TiO(NO3)2 [#44] | r2SCAN+U+rVV10 | formation energy -1.05 eV per atom
Na2AgAl13Te20 [#1] | a fit to the RPA's screening (on r2SCAN's bands) | inverse range of the screening 1.12 Å⁻¹
GdYBi22Cu8O48 [P1] | r2SCAN+U | volume 14.7 Å³ per atom
HfTi2ZnGa6Al2 [Pmmm] | r2SCAN | volume 15.6 Å³ per atom
GaB4As5 (101) surface [#119] | r2SCAN+rVV10 (remark: may be polar) | surface energy 1.42 J/m²
layered perovskite Sr2RuO4 [I4/mmm] | r2SCAN | shear modulus 78 GPa | Young's modulus 199 GPa [measured: shear modulus = 66.79 GPa (single crystal, 295 K)]
LiSc8(NH)(NH2)3F20 [#1] | HSE06 | calculated band gap 5.00 eV
Ti15Sn4WO40 (011) surface [#1] | r2SCAN (remark: may be polar) | surface energy 1.08 J/m²
ZnAl2SnAs4 [#121] | HSE06+D3 | volume 23.2 Å³ per atom
Ti6TlB11 [P-6m2] | r2SCAN | net magnetic moment 0.00 μB per atom
(COS)2(CO2)9 [#2] | r2SCAN+rVV10 | shear modulus 4 GPa | Young's modulus 11 GPa
Ni2PtN [#63] | PBEsol | density 12.57 g/cm³ | energy above competing phases 268 meV/atom | states at Fermi level 1.04 per eV per atom
PbBi2O4 [#166] | optB86b-vdW | net magnetic moment 0.00 μB per atom
CsNd8Co8Si8 [#65] | r2SCAN+rVV10 | volume 24.0 Å³ per atom
TaMoTe4 [#31] | r2SCAN+D4 | formation energy -0.36 eV per atom
Pd3Pt3Pb2Si [#189] | r2SCAN | density 14.46 g/cm³ | energy above competing phases 78 meV/atom | cohesive energy 4.79 eV/atom | states at Fermi level 0.21 per eV per atom
o-Ni4B3 (101) surface, spin-paired calculation | r2SCAN | surface energy 2.33 J/m²
Mg2CoGa [#194] | r2SCAN+rVV10 | shear modulus 42 GPa | Young's modulus 104 GPa
BaCu2SnS4 [I222] | an optimally tuned hybrid (PBE-based, with a spin-orbit correction) | calculated excess of the least direct gap over the band gap, by the optimally tuned hybrid 0.05 eV
AgTe [#164] | r2SCAN+D4 | bulk modulus 27 GPa
scheelite-type CaMoO4 | r2SCAN+rVV10 | calculated least direct gap 3.78 eV [measured: band gap = 4.76 eV (single crystal, optical absorption edge)]
Ra24Si8O39(O2) [I4/m], no spin | r2SCAN | volume 18.0 Å³ per atom
TlGe23Si11O68(AsO4) [P1] | HSE06 | calculated band gap 4.77 eV
Ti16Ru15Ag (311) surface [#225] | r2SCAN | surface energy 2.85 J/m²